First-principles data

1. VIrI6 (space group P-31m): r²SCAN+D4 atomic volume 35 A^3/atom
2. barium metavanadate (space group C222): r²SCAN atomic volume 16 A^3/atom
3. K2AgAs (space group Cmcm): HSE06 atomic volume 30 A^3/atom; vs lab value: K2AgAs (C2221): volume = 29.86 Å³/atom (diffraction)
4. Ga4SnSb2Se (space group I-42m): r²SCAN+rVV10 atomic volume 27 A^3/atom
5. LaThSi3 (space group Cmcm): r²SCAN atomic volume 23 A^3/atom
6. BaAu5 (space group P6/mmm): r²SCAN atomic volume 22 A^3/atom; vs lab value: volume = 21.23 Å³/atom (diffraction)
7. Mg3Se2S (space group Cc): r²SCAN+rVV10 atomic volume 25 A^3/atom
8. Ba2Zn (space group I4/mmm): optB86b-vdW atomic volume 41 A^3/atom
9. Th2SnN2 (space group I4/mmm): r²SCAN atomic volume 24 A^3/atom
10. NaMgH3 (space group Pnma): r²SCAN atomic volume 11 A^3/atom; vs lab value: volume = 11.38 Å³/atom (diffraction)
11. Bi2LaLi (space group P4/nmm): r²SCAN atomic volume 29 A^3/atom
12. InCuTi2 (space group I4/mmm): r²SCAN atomic volume 17 A^3/atom
13. Bi3SbS6 (space group P21/m): r²SCAN+rVV10 atomic volume 26 A^3/atom
14. rock-salt ScN (space group Fm-3m): r²SCAN atomic volume 11 A^3/atom; vs lab value: volume = 11.39 Å³/atom (diffraction)
15. Pd12Ba2Ge7 (space group P-6): r²SCAN atomic volume 18 A^3/atom
16. MgAg2SiSe2S2 (space group C2): r²SCAN atomic volume 23 A^3/atom
17. Mn5Ti(PO4)6 (space group P1): r²SCAN+U atomic volume 12 A^3/atom
18. Pd3La2P4 (space group P-4m2): r²SCAN atomic volume 19 A^3/atom
19. BeRu2Ge (space group Fm-3m): r²SCAN+rVV10 atomic volume 12 A^3/atom
20. CuAsTe (space group Pbcn): r²SCAN atomic volume 25 A^3/atom
21. Hf4GaN2 (space group P63/mmc): r²SCAN atomic volume 15 A^3/atom
22. TeSe (space group P1): r²SCAN+rVV10 atomic volume 30 A^3/atom
23. Zr6CoAl2 (space group P-62m): r²SCAN atomic volume 20 A^3/atom
24. FeV12Ge3 (space group Pmmm): r²SCAN atomic volume 13 A^3/atom